At the DFT-PBE level, cadmium chromium sulfide thiospinel (remark: without LO-TO splitting) shows a top optical phonon of 367 cm-1. Experimentally, it has a highest zone-centre phonon of 396 cm⁻¹ (cubic spinel, single crystal, Raman scattering).

According to PET-OMat-S (machine-learned potential), pyrite-type ruthenium disulfide [Pa-3, no. 205] (remark: without LO-TO splitting) has a top optical phonon of 416 cm-1.